Calculated properties

We ran HSE06 on Ti3Sn2O10 (P-421m, #113) and found that its calculated Eg^dir is 3.54 eV and its calculated band gap with SOC is 3.54 eV.
When CaUO4 (R-3m) is calculated with HSE06, the calculated Eg^dir is 4.22 eV, the density ρ is 7.52 g/cm^3 and the energy relative to the most stable decomposition products is -69 meV/atom. In experiments on CaUO4 (R-3m), the density is 7.45 g/cm³.
We ran HSE06 on alpha-BaCaAlF7 and found that its calculated Eg^dir is 9.50 eV.
When ordered Bi2Te1.5S1.5 (R3m, #160) is calculated with HSE06, the calculated Eg^dir is 0.66 eV. Experiment gives Bi2Te1.5S1.5 (alloy, R-3m) a band gap of 0.2 eV (ARPES at 10-80 K).
When Al2V4O9 (P-3c1, #165) is calculated with HSE06, the calculated Eg^dir is 2.34 eV.
When Bi2Sn2Te5 (P-3m1) is calculated with HSE06, the calculated Eg^dir is 0.81 eV and the calculated band gap with SOC is 0.08 eV.
When CsAlS2 (C2/c, #15) is calculated with HSE06, the calculated Eg^dir is 4.25 eV and the calculated band gap with SOC is 4.25 eV.
When CuAlSeS (I212121, #24) is calculated with r2SCANh, the calculated Eg^dir is 2.57 eV, the calculated band gap with SOC is 2.56 eV, the density ρ is 4.20 g/cm^3 and the energy relative to the most stable decomposition products is 9 meV/atom.
When MgZn2Te3 (Cc) is calculated with HSE06, the calculated Eg^dir is 2.59 eV.
We ran HSE06 on MgCd2S3 (Cmc21, #36) and found that its calculated Eg^dir is 2.99 eV.
When Y2Ti3O9 (Pna21, #33) is calculated with HSE06, the calculated Eg^dir is 3.95 eV.
We ran HSE06 on magnesite (MgCO3) and found that its calculated Eg^dir is 7.77 eV, its density ρ is 3.00 g/cm^3 and its energy relative to the most stable decomposition products is -124 meV/atom. In experiments on it, the density is 3.037 g/cm³ (298 K).